First-principles data

HfTiGe2 [Pmma], Zr substituting for Hf, 25% Zr
functional: DFT (PBEsol)
lattice constant a: 7.568 Å
lattice constant b: 3.799 Å
lattice constant c: 4.716 Å
mean distance from the doped site to its 12 nearest neighbours: 2.916 Å
change in volume per atom: 0.242 %

ordered ZnS0.5Se0.5 [R3m, No. 160]
functional: DFT (PBEsol)
lattice constant a: 3.886 Å
lattice constant c: 19.06 Å

ordered Sn0.75Ge0.25S0.25Se1.75 [Pm, No. 6]
functional: PBE+D3(BJ)
lattice constant a: 8.778 Å
lattice constant b: 3.768 Å
lattice constant c: 8.890 Å
density: 5.746 g/cm³
mean distance to the nearest neighbour: 2.632 Å
β of the conventional cell: 94.94 °

Co3Cu3Pt2 [P-4m2, No. 115], Pt-site Ag (next to 8 Co and 4 Cu), 25% Ag doping
functional: DFT (PBEsol)
lattice constant a: 3.658 Å
lattice constant c: 7.246 Å
mean distance from the doped site to its 12 nearest neighbours: 2.580 Å
change in volume per atom: 0.475 %

TiReFeCo [P4mm], Hf substituting for Ti, 12.5% Hf
functional: DFT-LDA
lattice constant a: 2.967 Å
lattice constant c: 5.629 Å
mean distance from the doped site to its 14 nearest neighbours: 2.770 Å
change in volume per atom: 1.221 %

CdNa2Sb2Sr [Pmc21, No. 26]
functional: r2SCAN meta-GGA
lattice constant a: 4.793 Å
lattice constant b: 9.137 Å
lattice constant c: 8.106 Å

AgLiTi2 [P4mm, No. 99], Ti-site Hf (next to 4 Li and 8 Ti), 25% Hf doping
functional: DFT (PBE)
lattice constant a: 2.956 Å
lattice constant c: 8.304 Å
mean distance from the doped site to its 12 nearest neighbours: 3.013 Å
change in volume per atom: 4.146 %

AlFe2V [Fm-3m, No. 225]
functional: DFT (PBEsol)
lattice constant a: 5.638 Å
experimental value: a = 5.763 Å (powder X-ray diffraction)

BiSb3SeTe5 [R3m], Cl substituting for Se, 1 in 4
functional: r2SCAN+D3(BJ)
lattice constant a: 4.305 Å
lattice constant c: 60.64 Å
mean distance from the doped site to its 3 nearest neighbours: 2.982 Å
change in volume per atom: 0.717 %

Cd2SSe [P-4m2], under +1.5% of biaxial strain in the (001) plane
functional: DFT (PBEsol)
lattice constant a: 4.278 Å
lattice constant c: 5.827 Å

luzonite-type In0.25Ga0.75N, In-site Zn, sublattice concentration 1/4
functional: DFT (PBE)
lattice constant a: 4.647 Å
mean distance from the doped site to its 4 nearest neighbours: 2.035 Å
change in volume per atom: -1.798 %

rock-salt ClCs [Fm-3m, No. 225], Cl-site Te, sublattice concentration 1/16
functional: DFT (PBE)
lattice constant a: 7.137 Å
mean distance from the doped site to its 6 nearest neighbours: 3.742 Å
change in volume per atom: 2.610 %

ordered GaP0.25As0.5Sb0.25 [Cm, No. 8]
functional: DFT (PBE)
lattice constant a: 13.59 Å
lattice constant b: 4.105 Å
lattice constant c: 7.117 Å
density: 4.941 g/cm³
mean distance to the nearest neighbour: 2.463 Å
β of the conventional cell: 100.1 °

C2TaZr [Pmm2, No. 25]
functional: DFT (PBEsol)
lattice constant a: 3.215 Å
lattice constant b: 4.534 Å
lattice constant c: 9.659 Å

CoCu4 [C2/m, No. 12], Cu-site Ni (next to 2 Co and 10 Cu), 8.33% Ni doping
functional: DFT (PBEsol)
lattice constant a: 8.325 Å
lattice constant b: 2.472 Å
lattice constant c: 6.141 Å
mean distance from the doped site to its 12 nearest neighbours: 2.496 Å
change in volume per atom: -0.606 %

demicheleite-(Cl) (BiClS) [Pnma, No. 62]
functional: PBE+D3(BJ)
lattice constant a: 7.780 Å
lattice constant b: 3.988 Å
lattice constant c: 9.750 Å
density: 6.071 g/cm³
mean distance to the nearest neighbour: 2.731 Å
mean distance from S to its 3 nearest neighbours: 2.689 Å
experimental value: a = 7.75, b = 3.994, c = 9.976 Å (powder X-ray diffraction, on the paper's own axes), density = 6.04 g/cm³ (298 K, X-ray)